DFT results

Q: What does HISS give for TaTi3C4 [Cmmm]?
A: The cell volume per atom is 10.2 Å³ per atom.

Task: estimate the PET-OMat-S (machine-learned potential) result for K2MgGeCl6 [R-3].
Answer: cell volume per atom 26.9 Å³ per atom

Task: estimate the r2SCAN meta-GGA result for SnGe3S8 [P1].
Answer: cell volume per atom 26.3 Å³ per atom

Q: What does DFT (PBEsol) give for CaV2Ga4 [I4/mmm]?
A: The cell volume per atom is 15.9 Å³ per atom.

Q: What does PET-OMat-S (machine-learned potential) give for CdZn2Se2Te [P3m1]?
A: The cell volume per atom is 27.6 Å³ per atom.

Q: What does SevenNet-l3i5 (machine-learned potential) give for Ta2CuAl [I4/mmm]?
A: The cell volume per atom is 15.8 Å³ per atom.

Task: estimate the HISS result for In2Ga2AlSb5 [I-4m2].
Answer: cell volume per atom 30.8 Å³ per atom

Q: What does SevenNet-0 (machine-learned potential) give for YbNi4Cd [F-43m] (-1% biaxial strain in the (111) plane)?
A: The cell volume per atom is 13.8 Å³ per atom.

Q: What does r²SCAN+SOC give for LaSc2Ga3 [P4/mmm]?
A: The cell volume per atom is 21.1 Å³ per atom.

Q: What does r²SCAN+rVV10 give for In3Al2AsSb4 [R3m]?
A: The cell volume per atom is 31.0 Å³ per atom.

Task: estimate the r²SCAN+rVV10 result for HT-lithium cobalt oxide.
Answer: cell volume per atom 7.9 Å³ per atom
In the lab, it shows a volume of 8.04 Å³/atom (298 K, diffraction).

Q: What does HSE06 hybrid DFT give for PtAgCu3 [R3m]?
A: The cell volume per atom is 13.9 Å³ per atom.